GGA-PBEsol gives FeRu₂V₃ [P4/mmm, #123] (external pressure of 12 GPa) a net moment of 0.22 μB/atom.

GGA-PBEsol predicts that Ni₂PtFeMn₂ [P3m1, #156] has a density of states within about 0.2 eV of the Fermi level of 1.184 states/eV per atom, a spin polarisation near the Fermi level of -9.72 % and a largest spin moment on one atom of 3.290 μB.

r2SCAN+rVV10 gives PtSnTiSe₆ [P312, #149] (external pressure of 2 GPa) a lattice constant a of 6.357 Å, a lattice constant c of 5.880 Å, a density of 6.742 g/cm³, a mean distance to the nearest neighbour of 2.546 Å, a shortest distance from Ti to its first shell of neighbours of 2.574 Å and a longest distance from Ti to its first shell of neighbours of 2.574 Å.

RPA@r2SCAN gives InFeHf₂ [P4/mmm, #123] (remark: doubtful: it includes the strain energy of another functional's geometry) an energy of formation of -0.17 eV/atom.

optB88-vdW predicts that La₂RbCsO₄ [P6̄m2, #187] has a shear modulus (Hill average) of 35.14 GPa, a Young's modulus (Hill average) of 90.61 GPa, an elastic constant C11 of 153.6 GPa, an elastic constant C12 of 56.60 GPa and an elastic constant C13 of 32.23 GPa.

r²SCAN gives NiIrPt [P3m1, #156] (fixed PtCoNi cell) a density of states within about 0.2 eV of the Fermi level of 1.475 states/eV per atom.

r²SCAN predicts that UNi2 [Cmcm] (remark: doubtful: it includes the strain energy of another functional's geometry) has an energy of formation of -0.10 eV/atom. In experiments on UNi2 (P63/mmc), the formation enthalpy is -113.7 kJ/mol (295 K, solution calorimetry in liquid aluminium).

r²SCAN gives TiRuBi₂O₆ [R3̄m, #166] (external pressure of 3 GPa) a change in volume of -2.386 %.

rVV10 gives Fe2CrCSn [P4/mmm] (-1% biaxial strain in the (001) plane) (remark: doubtful) a volume of 11.9 Å³/atom.

SevenNet-0 (machine-learned potential) gives Ac₂MgO₄ [I4/mmm, #139] a shear modulus (Hill average) of 58.71 GPa, a Young's modulus (Hill average) of 152.3 GPa, an elastic constant C11 of 190.0 GPa, an elastic constant C12 of 53.83 GPa, an elastic constant C13 of 107.5 GPa and an elastic constant C33 of 245.7 GPa.

r²SCAN gives ordered GaP₀.₂₅As₀.₇₅ [Amm2, #38] a volume of 22.1 Å³/atom.

HSEsol predicts that CBr₃F₃Ge [C2/m, #12] (fixed CCl₃F₃Ge cell) has a computed band gap of 4.65 eV.

EAM (force field) gives Al₅Cu₂ [I4/mmm, #139] a volume of 14.4 Å³/atom.

DFT-LDA gives Al₂Cu₂AgRh₃ [Pmmm, #47] a volume of 12.9 Å³/atom.

MACE-MPA-0 (machine-learned potential) predicts that Al₂Ni₃RhHf₂ [P3m1, #156] has an elastic constant C44 of 54.57 GPa, a Poisson's ratio (Hill average) of 0.328, a longitudinal speed of sound in a polycrystal of 5.070 km/s, a transverse speed of sound in a polycrystal of 2.565 km/s and an elastic Debye temperature of 347.1 K.

r2SCAN+rVV10 gives manganese tribromide [R3̄, #148] (magnetic moments reversed on every other (0001) plane) a largest spin moment on one atom of 3.968 μB and an energy relative to the ferromagnetic start of 26.67 meV per Mn atom.